{"formula": "C6H4BrNO3", "sg": "P21/c", "case": "external pressure of 1 GPa", "xc": "r2SCAN+rVV10", "calculated band gap [eV]": 1.57}
{"formula": "intermetallic Ta5VRhNi", "sg": "P1", "case": "50% unlike-species pairs, P1 ordering", "xc": "HISS", "calculated band gap [eV]": 0.00}
{"formula": "zirconium orthogermanate (ZrGeO4)", "sg": "P4/nbm", "case": "under biaxial strain of -1% in the (001) plane", "xc": "hybrid DFT (HSE06)", "calculated band gap [eV]": 5.44}
{"formula": "Cd3Y3AgCuZn", "sg": "P-6", "xc": "AM05", "calculated band gap [eV]": 0.00}
{"formula": "Al2NbVO8 (aluminum niobium vanadium oxide)", "sg": "Pmma", "xc": "GLLB-SC", "calculated band gap [eV]": 4.90}
{"formula": "intermetallic Mg3NbAu4", "sg": "P4/mmm", "case": "under biaxial strain of +2% in the (001) plane", "xc": "DFT-PBEsol", "calculated band gap [eV]": 0.00}
{"formula": "C4H5ClN2O4", "sg": "P21/c", "xc": "optB86b-vdW", "calculated band gap [eV]": 2.91}
{"formula": "YScCu2O4 (yttrium scandium copper oxide)", "sg": "P-3m1", "case": "under biaxial strain of -3.6% in the (0001) plane", "xc": "mBJ", "calculated band gap [eV]": 2.52}
{"formula": "Ba2TlPCl2", "sg": "P-6m2", "xc": "GW (G0W0@PBE)", "calculated band gap [eV]": 1.44}
{"formula": "alpha-cristobalite germanium(IV) oxide", "sg": "P41212", "case": "-0.8% [110] uniaxial strain", "xc": "GW (G0W0@PBEsol)", "calculated band gap [eV]": 6.00, "measured": "unstrained GeO2 (rutile, P42/mnm): band gap = 4.68 eV (10 K, optical absorption)"}
{"formula": "intermetallic Rh7Ni2", "sg": "P-31m", "xc": "HISS", "calculated band gap [eV]": 0.00}
{"formula": "Cu2Sb-type manganese aluminum germanide", "case": "-0.5% [100] uniaxial strain", "xc": "optB88-vdW", "calculated band gap [eV]": 0.00, "measured": "unstrained MnAlGe (P4/nmm): band gap = 0 eV (metallic, no gap)"}
{"formula": "A15 Ti3Ir", "case": "-1% [001] uniaxial strain", "xc": "hybrid DFT (HSE06)", "calculated band gap [eV]": 0.00, "measured": "unstrained Ti3Ir (Pm-3n): band gap = 0 eV (a metal, no gap)"}
{"formula": "Be2AsN3", "sg": "Cmc21", "case": "on the lattice of Be2PN3", "xc": "DD-RSH-CAM", "calculated band gap [eV]": 6.28}
{"formula": "intermetallic Ag4AlGa", "sg": "Pmc21", "xc": "DFT-PBEsol", "calculated band gap [eV]": 0.00}
{"formula": "intermetallic Be5Fe", "sg": "F-43m", "case": "FM spin arrangement", "xc": "mTASK", "calculated band gap [eV]": 0.00}
{"formula": "Cu2SnSe2Te", "sg": "Imm2", "xc": "OFR2", "calculated band gap [eV]": 0.00}
{"formula": "Pb2AlNbO6 (lead aluminum niobium oxide)", "sg": "Fm-3m", "case": "+2.4% uniaxial deformation along [110], cell otherwise fixed", "xc": "DD-RSH-CAM", "calculated band gap [eV]": 4.46}
{"formula": "cubic perovskite caesium lead bromide", "xc": "DFT (LDA)", "calculated band gap [eV]": 1.39}
{"formula": "MoCr3Al2C2 (molybdenum chromium aluminum carbide)", "sg": "P3m1", "case": "under biaxial strain of -0.5% in the (10-10) plane", "xc": "OFR2", "calculated band gap [eV]": 0.00}
{"formula": "intermetallic Sr2PdAl", "sg": "R3m", "xc": "hybrid DFT (HSE06)", "calculated band gap [eV]": 0.00}
{"formula": "intermetallic MoAl5", "sg": "R-3c", "xc": "DFT (r2SCAN)", "calculated band gap [eV]": 0.00}
{"formula": "SnCd3STe3", "sg": "P3m1", "case": "under biaxial strain of +1.6% in the (11-20) plane", "xc": "hybrid DFT (HSE06)", "calculated band gap [eV]": 0.45}
{"formula": "Zr2TiSn2Se10 (zirconium titanium tin selenide)", "sg": "P3m1", "xc": "HSE03", "calculated band gap [eV]": 0.62}
{"formula": "intermetallic ZrPt6Al", "sg": "P4/mmm", "xc": "DFT-PBEsol", "calculated band gap [eV]": 0.00}
{"formula": "tetragonal beta-bismuth sesquioxide", "case": "-0.5% [110] uniaxial strain", "xc": "LMBJ", "calculated band gap [eV]": 2.70, "measured": "unstrained Bi2O3 (β, tetragonal, P-421c): band gap = 2.58 eV"}
{"formula": "Cs2RbCd12As9", "sg": "Cmmm", "xc": "hybrid DFT (HSE06)", "calculated band gap [eV]": 0.76}
{"formula": "Mg2CdZnTe4 (magnesium cadmium zinc telluride)", "sg": "Cm", "xc": "DFT (LDA)", "calculated band gap [eV]": 1.31}
{"formula": "potassium hexaiodotellurate(IV) (K2TeI6)", "sg": "R-3", "xc": "HSE06+D3", "calculated band gap [eV]": 2.29, "measured": "K2TeI6 (P21/c): optical gap = 1.38 eV (optical)"}
{"formula": "intermetallic Hf5Mn4Cu", "sg": "P4/mmm", "case": "-2.4% [110] uniaxial strain", "xc": "HSEsol", "calculated band gap [eV]": 0.00}
{"formula": "Pb2RuTaO6", "sg": "P4/mmm", "xc": "r2SCAN+SOC", "calculated band gap [eV]": 0.00}
{"formula": "CsNbS2 (cesium niobium sulfide)", "sg": "P-6m2", "xc": "MVS", "calculated band gap [eV]": 0.31}